Computed values

When PdCu (Pm-3m) at ambient pressure is measured, the band gap is 0 eV (metallic, no gap). With DFT (LDA), we obtain for B2 PdCu (at 12 GPa) a calculated band gap of 0.00 eV.
Calculations on Ca2Sn3Al (No. 1) with HISS yield a volume of 26.9 Å³ per atom.
Calculations on GaAsS4 (No. 82) (at 4.5 GPa) with rev-vdW-DF2 yield a calculated band gap of 0.89 eV.
Calculations on LaAgCuZn3 (P-6m2) with PET-MAD-S 1.6 (machine-learned potential) (remark: without LO-TO splitting) yield a highest zone-center phonon of 204 cm⁻¹.
With DFT-PBEsol, we obtain for TaNb2Mo3 (No. 123) a density of states within about 0.2 eV of the Fermi level of 0.584 states/eV per atom, a shear modulus (Hill average) of 91.18 GPa, a Young's modulus (Hill average) of 242.6 GPa, an elastic constant C11 of 415.8 GPa, an elastic constant C12 of 147.4 GPa and an elastic constant C13 of 150.3 GPa.
With DFT-PBEsol, we obtain for NiCuAs (No. 216) a density of states within about 0.2 eV of the Fermi level of 0.554 states/eV per atom, a mean Fermi velocity of 6.672 10⁵ m/s, a shear modulus (Hill average) of 15.97 GPa, a Young's modulus (Hill average) of 46.23 GPa, an elastic constant C11 of 162.1 GPa and an elastic constant C12 of 138.5 GPa.
With PET-OMat-S (machine-learned potential), we obtain for ZrTiGe2O8 (No. 71) (remark: without LO-TO splitting) a highest zone-center phonon of 779 cm⁻¹.
Calculations on 15R-SiC (ε = +1.6% along [11-20], all other strain components zero) with DFT-HSE06 yield a mean distance to the nearest neighbour of 1.887 Å, a shortest distance from C to its first shell of neighbours of 1.886 Å and a longest distance from C to its first shell of neighbours of 1.899 Å.
Calculations on NaIBr6 (No. 148) with DFT-r2SCAN (remark: doubtful) yield an electron effective mass of 3.08 electron masses.
With r2SCAN+rVV10, we obtain for NiPSe (P3m1) a density of 5.790 g/cm³, a mean distance to the nearest neighbour of 2.288 Å, a lattice constant a of 3.509 Å, a lattice constant c of 4.535 Å and a mean distance from the Se site to its 3 nearest neighbours of 2.377 Å.
Calculations on Ag2SiSe3 (P21/c) with DFT-r2SCAN yield a transverse speed of sound in a polycrystal of 1.592 km/s and an elastic Debye temperature of 183.3 K.
With optB86b-vdW, we obtain for NaZnTeH (R-3m) (remark: doubtful) an electron effective mass of 0.31 electron masses.
With DFT-HSE06, we obtain for Hf2TiN2 (No. 166) a formation energy of -1.47 eV per atom.
Calculations on CsK5Bi2 (P3m1) with r2SCAN+SOC (remark: doubtful: the gap is so narrow that the bands may be crossed or inverted) yield a calculated band gap of 0.04 eV.
Calculations on PbTiF6 (Fm-3m) with DFT-r2SCAN yield a lowest optical phonon at the zone centre (negative if imaginary) of -26.05 cm⁻¹.
With DFT-PBEsol, we obtain for HfZr3Ga4Sb4 (I4mm) (remark: without LO-TO splitting) a highest zone-center phonon of 223 cm⁻¹.
With DFT-HSE06, we obtain for HfZnGa2 (P4/mmm) (remark: without LO-TO splitting) a highest zone-center phonon of 213 cm⁻¹.
Calculations on InAl3N2As2 (No. 156) with HSE12s yield a density of states within about 0.2 eV of the Fermi level of 0.037 states/eV per atom, a shear modulus (Hill average) of 46.23 GPa, a Young's modulus (Hill average) of 121.3 GPa, an elastic constant C11 of 160.9 GPa, an elastic constant C12 of 82.70 GPa and an elastic constant C13 of 66.40 GPa.
Calculations on HfRh2Cu (No. 123) with DFT-r2SCAN yield a volume of 14.6 Å³ per atom.
With DFT-HSE06, we obtain for Ti4Fe (No. 87) a bulk modulus of 144 GPa.
With SevenNet-0 (machine-learned potential), we obtain for HfGe5N8 (No. 216) a formation energy of -0.22 eV per atom.
With rVV10, we obtain for W2TiMoTe8 (No. 156) a lowest optical phonon at the zone centre (negative if imaginary) of 14.33 cm⁻¹.
In the lab, MgSiO3 (R-3) at ambient pressure shows a highest zone-centre phonon of 802 cm⁻¹ (powder, 293 K, Raman spectroscopy). Calculations on high-pressure clinoenstatite (MgSiO3) (No. 15) (at 8 GPa) with DFT-HSE06 (remark: without LO-TO splitting) yield a highest zone-center phonon of 1116 cm⁻¹.
Calculations on rhombohedral BiFeO3 (ε = -1.5% along [0001], all other strain components zero) with MACE-MPA-0 (machine-learned potential) yield an energy relative to the unstrained cell of 1.172 meV/atom and a uniaxial stress, positive in tension of -1.978 GPa.
Calculations on AlB3N4 (No. 215) (uniaxial strain ε = +1.5% along [111]) with DFT-HSE06 yield a calculated smallest direct gap of 4.984 eV.
Calculations on Pt2SSe (No. 115) (ε = -3% along [110], all other strain components zero) with DFT-PBEsol yield a lowest optical phonon at the zone centre (negative if imaginary) of 97.01 cm⁻¹.
Experimentally, YNi2B2C (I4/mmm) has a = 3.526 Å (298 K). With DFT-r2SCAN, we obtain for YNi2B2C (No. 139) a lattice constant a of 3.518 Å, a lattice constant c of 10.41 Å, a density of 6.183 g/cm³, a mean distance to the nearest neighbour of 1.854 Å, a shortest distance from Y to its first shell of neighbours of 2.488 Å and a longest distance from Y to its first shell of neighbours of 2.488 Å.
With DFT-HSE06, we obtain for MgZnNa2F6 (No. 225) a volume of 12.4 Å³ per atom.
Calculations on Sr3Ga2SnPb (No. 44) with DFT (LDA) yield a volume of 29.3 Å³ per atom.
Calculations on Hg2GeSnBi4 (I-4) with DFT-r2SCAN yield a volume of 36.8 Å³ per atom.
With DFT-PBEsol, we obtain for W2NiAl3 (No. 166) (uniaxial strain ε = -1.5% along [0001]) (remark: without LO-TO splitting) a highest zone-center phonon of 597 cm⁻¹.
Calculations on In3Al2P3As2 (No. 160) with DFT-r2SCAN (remark: doubtful) yield a lattice thermal conductivity along the c axis at 300 K of 11.57 W/(m K).